First-principles data

1. V4Au (space group I4/m, tetragonal), cell parameters taken from Ta4Au: PET-OMAD-S (machine-learned potential) (remark: without LO-TO splitting) highest optical phonon frequency at Γ 179 cm⁻¹
2. MgYZn2Hg (space group I-4m2): r2SCAN (remark: without LO-TO splitting) highest optical phonon frequency at Γ 245 cm⁻¹
3. Y2AlInO6 (space group P21/c), on the lattice of Sc2AlInO6: r2SCAN0+SOC calculated direct gap Eg,dir 8.239 eV
4. CaCdGe (space group P4/nmm, tetragonal): r2SCAN E_f -0.5 eV/atom
5. KCu3SSe (space group P3m1, trigonal): MS0 E_f -0.5 eV/atom
6. sphalerite zinc telluride: r2SCAN atomic volume 29 Å3/atom; vs observed: volume = 28.22 Å³/atom (diffraction)
7. SrAlF6 (space group Fm-3m, cubic): r2SCAN lattice constant a 8.411 Å, density 2.552 g/cm³, average nearest-neighbor distance 1.870 Å, shortest center-to-vertex distance in the F coordination polyhedron 1.792 Å, maximum distance from F to its first-shell neighbors 1.792 Å
8. Nb3As (space group Pm-3n): PET-OMat-S (machine-learned potential) atomic volume 17 Å3/atom; vs observed: Nb3As (P42/n): volume = 17.22 Å³/atom (diffraction)
9. Ga3AlBN5 (space group R3m, rhombohedral): r2SCAN E_f -0.7 eV/atom
10. ordered Si0.25Sn0.25Ge0.5O2 (space group Imm2, orthorhombic): optB88-vdW (remark: doubtful: it includes the strain energy of another functional's geometry) E_f -2.0 eV/atom
11. wurtzite cadmium oxide: r2SCAN frequency of the highest optical mode at Γ in the computed cell 461.2 cm⁻¹
12. Fr3CsCuBr3 (space group Amm2, orthorhombic): HSE06 (remark: doubtful: it includes the strain energy of another functional's geometry) Fr4CuBr3–Cs4CuBr3 mixing energy (Cmmm endmembers as reference) 0.682 meV/atom